Formula; Space group; System; lab value; Theory; Remark; Mean atomic volume [Å³/atom]
monoclinic LaSc2In3Te6; Cm, no. 8; -; -; hybrid DFT (HSE06); -; 33.6
rhombohedral TaW2N3; R32, no. 155; -; -; optB88-vdW; -; 10.6
hexagonal FeGe; P6/mmm, no. 191; -2.4% uniaxial strain along [1-100]; unstrained FeGe (P213): volume = 12.89 Å³/atom (diffraction); DFT (r2SCAN); -; 14.6
Mo2RhC; P63/mmc; -; -; MACE-MPA-0 (machine-learned potential); -; 12.8
monoclinic Cd2SnHgS2Te2; Cm, no. 8; -; -; DFT-LDA; -; 29.5
rhombohedral MgCN2; R-3m, no. 166; -; -; PBE0; -; 10.9
tetragonal Ba2HgP2; I4/mmm, no. 139; -; -; LAK; -; 36.8
Sn3Si5Ge8; R3m; -; -; PET-OMAD-S (machine-learned potential); -; 23.8
Ag2CdGeS4; I-4; -; -; PET-MAD-S 1.6 (machine-learned potential); -; 23.1
tetragonal ordered W0.5Mo0.5Pt; I4/mmm, no. 139; -; -; rMS-RPBEl; -; 15.0
tetragonal HfV2N; P4/nmm, no. 129; -; -; DFT (PBEsol); -; 12.5
ScAl2Si; Cmcm; -; -; DFT (PBEsol); -; 16.8
trigonal SrBeSbH; P3m1, no. 156; +3% uniaxial strain along [0001]; -; hybrid DFT (HSE06); -; 19.4
orthorhombic MnPd5; Cmmm, no. 65; -; -; r2SCAN+rVV10; -; 14.7
Nb4Rh4SbP3; P-43m; -; -; SOGGA; -; 16.9
HfZrGa; P63/mmc; -; -; PET-OMat-S (machine-learned potential); -; 19.9
tetragonal CuNiGaAl; P4mm, no. 99; -; -; SevenNet-l3i5 (machine-learned potential); doubtful: it relaxed to a cell whose proportions differ from the given one's by over 8%; 13.0
orthorhombic ordered Rb0.5Na0.5HI2; I222, no. 23; -; -; MACE-MPA-0 (machine-learned potential); -; 37.2
orthorhombic PdSb2; Pnnm, no. 58; -; PdSb2 (Pa-3): volume = 22.45 Å³/atom (diffraction); revTPSS; -; 23.3
tetragonal Zn4Si; I4/m, no. 87; -; -; MACE-MPA-0 (machine-learned potential); -; 15.6
Nb4VCrMn6; I4/mmm; -; -; hybrid DFT (HSE06); -; 13.1
hexagonal Ti6ZnSi; P-6m2, no. 187; -; -; PET-OMat-S (machine-learned potential); -; 15.9
orthorhombic RbKAuP; Ama2, no. 40; -; -; BEEF-vdW; -; 31.7
tetragonal SrPdCuGe2; I-4m2, no. 119; at 16 GPa; -; hybrid DFT (HSE06); -; 16.8